DFT results

| Formula | Symmetry | Case | measured | Method | Remark | Result |
|---|---|---|---|---|---|---|
| wurtzite lithium iodide | - | - | LiI (Fm-3m): volume = 27.00 Å³/atom (diffraction) | PBEsol | - | atomic volume 31.8 Å³/atom |
| hcp nickel | P6_3/mmc | (0001)-plane biaxial strain: +3% | unstrained Ni (Fm-3m): saturation moment per atom = 0.6 μB (bulk) | PBE | - | magnetic moment per atom 0.65 μB/atom |
| MnTaB4 | R3m | (0001)-plane biaxial strain: -2% | - | PBEsol | - | magnetic moment per atom 0.20 μB/atom |
| ordered AlSe0.75S0.25 | P3m1 | -1.5% equibiaxial strain in (0001), other strain components zero | - | PBE+D3(BJ) | without LO-TO splitting | highest phonon wavenumber at q = 0 (without LO–TO splitting) 482 cm⁻¹ |
| B2 nickel monoaluminide | - | (110)-plane biaxial strain: -2% | unstrained NiAl (Pm-3m): volume = 11.96 Å³/atom (diffraction) | PET-MAD-S 1.6 (machine-learned potential) | - | atomic volume 11.4 Å³/atom |
| tantalum(II) oxide | Pm-3m | - | - | r2SCAN+rVV10 | - | density of states within about 0.2 eV of the Fermi energy 0.261 states/eV per atom |
| SnMg2GeO6 | Cm | - | - | PBEsol | - | cell length a 12.80 angstrom; unit cell dimension b 3.148 angstrom; c 5.995 angstrom; ρ_calc 4.718 g/cm^3; mean NN distance 1.872 angstrom; lattice angle β of the conventional cell 101.8 deg |
| In3PSb2 | I4/mmm | +1.6% strain applied along the [100] axis | - | PBE | - | atomic volume 26.7 Å³/atom |